## tin (Sn) (P6122, hexagonal)
GGA-PBE results
average volume per atom: 39.6 Å^3/atom
expt.: Sn (I41/amd): volume 27.06 Å³/atom (298 K, diffraction)

## LiFeTiO4 (Imma, orthorhombic)
r2SCAN+U results
largest atomic magnetic moment: 3.98 μ_B
Js: 0.00 T
energetic preference for ferromagnetism over the lowest-lying alternative ordering: -15 meV per magnetic atom
expt.: LiFeTiO4 (spinel, Fd-3m): saturation moment per atom 0.02 μB (quenched from 1000 °C)

## Li2SrTiO4 (I-42m, tetragonal)
HSE results
magnetic moment: 0.00 μ_B/atom

## CaCdBrF3 (R3m, rhombohedral)
HSE results
calculated band gap Eg: 4.40 eV

## K2HgTe (Fm-3m, cubic)
r2SCAN+rVV10 results
average volume per atom: 34.4 Å^3/atom

## K2WBr6 (Fm-3m, cubic)
GGA-PBE results
magnetic moment: 0.22 μ_B/atom

## NbVBr2Cl2 (P-1, triclinic)
r2SCAN+U+rVV10 results
density ρ: 4.38 g/cm^3
energy relative to competing phases: 119 meV per atom

## Cs2HgSnPo4 (C222, orthorhombic)
HSE results
calculated band gap Eg: 0.29 eV

## LiNiFeV2O8 (P-1, triclinic), element: Li
r2SCAN+U results
avg. E_bind of Li in the lattice: 4.67 eV atom⁻¹
V_avg for 100% Li extraction: 4.67 V
ΔV/V0 on Li insertion (V0 = volume of the Li-free host): 13.9 %
decomposition energy after full lithium extraction (negative if stable): 73 meV per atom
mean Li extraction potential from full to zero Li content: 4.67 V

## KBaBiWO6 (F-43m, cubic)
r²SCAN results
formation energy from the elements: -2.28 eV atom⁻¹

## RbK2Au3As2 (R-3m, rhombohedral)
r2SCAN+rVV10 results
shear modulus of elasticity: 13 GPa
modulus of elasticity in tension: 34 GPa

## ZrFe4P2H (P-4n2, tetragonal)
r²SCAN results
largest atomic magnetic moment: 1.99 μ_B
Js: 1.10 T
unsigned degree of spin polarisation at EF: 28 %
energetic preference for ferromagnetism over the lowest-lying alternative ordering: 23.4 meV per magnetic atom

## Mg2TaVO6 (R3, rhombohedral)
GGA-PBE results
formation energy from the elements: -2.64 eV atom⁻¹

## CdZnNI (Pnma, orthorhombic)
r²SCAN results
density ρ: 5.86 g/cm^3
cohesive energy per atom: 2.39 eV atom⁻¹

## Ti2Co3Si (P63/mmc)
PBEsol+DMFT at 600 K with a fixed double counting, paramagnetic results
DMFT bandgap Eg in the PM phase: 0.0 eV
DMFT mass enhancement: 1.3
coefficient of the T-linear electronic heat capacity per formula unit in DMFT: 16.9 mJ/(mol K²)
largest DMFT instantaneous on-site magnetic moment (z component): 1.62 μ_B
largest dynamically screened local magnetic moment along a single axis in the paramagnetic phase (DMFT): 0.1 μ_B

## IrAsSe (P213, cubic)
r²SCAN results
shear modulus of elasticity: 111 GPa
modulus of elasticity in tension: 272 GPa

## ZnB2S4 (I-4)
GGA-PBE results
average volume per atom: 15.9 Å^3/atom

## CsPaTe3 (Pm-3m, cubic)
HSE results
calculated direct gap Eg^dir: 0.91 eV

## cobalt antimony sulfide (CoSbS) (R3m, rhombohedral)
r²SCAN results
average volume per atom: 18.9 Å^3/atom
expt.: CoSbS (Pmn21): volume 17.15 Å³/atom (diffraction)

## Heusler Ni2ZrGa (Fm-3m, cubic)
r²SCAN results
density ρ: 8.30 g/cm^3
cohesive energy per atom: 5.00 eV atom⁻¹
DOS at EF: 0.80 per eV per atom

## CaMn6Ga4Sn2 (Amm2, orthorhombic)
r²SCAN results
average volume per atom: 17.2 Å^3/atom

## RbAgO2 (Cmcm, orthorhombic)
GGA-PBE results
density ρ: 4.14 g/cm^3
cohesive energy per atom: 3.07 eV atom⁻¹

## Lu7Pt4Ge6 (Fmmm, orthorhombic)
r²SCAN results
density ρ: 11.88 g/cm^3
energy relative to competing phases: 154 meV per atom
cohesive energy per atom: 5.44 eV atom⁻¹
DOS at EF: 0.30 per eV per atom

## Gd2YH4 (R-3m, rhombohedral)
r²SCAN results
magnetic moment: 0.00 μ_B/atom